First-principles data

Within r²SCAN, hexagonal Ti10Ga3Sb3 (titanium gallium antimonide) (P-62m) is found to have a volume of 17.5 Å3/atom.
monoclinic C11H12Cl4CuN2 (C2/c) was studied in r²SCAN+rVV10, where its volume equals 11.4 Å3/atom.
Na3Cd2FeO6 (C2/m) was studied in r²SCAN+U, where its volume equals 11.9 Å3/atom.
hexagonal intermetallic Y3Mg3RhIr2 (P-62m) was studied in r²SCAN, where its volume equals 20.5 Å3/atom.
In the lab, K3Cu2F7 (I4/mmm) shows a volume of 14.77 Å³/atom (diffraction). Within r²SCAN+U, K3Cu2F7 (I4/mmm) is found to have a volume of 14.4 Å3/atom.
Sr3Al2Si4 (C2/m) was studied in r²SCAN, where its volume equals 23.7 Å3/atom.
Within r²SCAN+rVV10, cubic Br3Ca3P (I4_132) is found to have a volume of 28.7 Å3/atom.
Within r²SCAN, monoclinic intermetallic CaLa8Co4 (C2/m) is found to have a volume of 32.0 Å3/atom.
Within r²SCAN+rVV10, monoclinic LiSnN (lithium tin nitride) (C2/m) is found to have a volume of 14.6 Å3/atom.
Within r²SCAN, monoclinic intermetallic Ba4Pt2Au5 (P2/m) is found to have a volume of 28.8 Å3/atom.
As measured, FeBO3 (R-3c) has a volume of 8.95 Å³/atom (diffraction). Within r²SCAN+U, FeBO3 (P21/c) is found to have a volume of 10.9 Å3/atom.
Within r²SCAN, orthorhombic intermetallic ScIrAl2 (Cmcm) is found to have a volume of 17.2 Å3/atom.
Within r²SCAN, orthorhombic intermetallic CuAgZn (Imm2) is found to have a volume of 14.1 Å3/atom.
tetragonal intermetallic Ba2AgZn4Ga3 (P-4m2) was studied in r²SCAN, where its volume equals 22.2 Å3/atom.
Within r²SCAN, orthorhombic intermetallic La2ZnAl (Pmm2) is found to have a volume of 26.1 Å3/atom.
hexagonal Hf6CuTe2 (hafnium copper telluride) (P-62m) was studied in r²SCAN, where its volume equals 20.6 Å3/atom.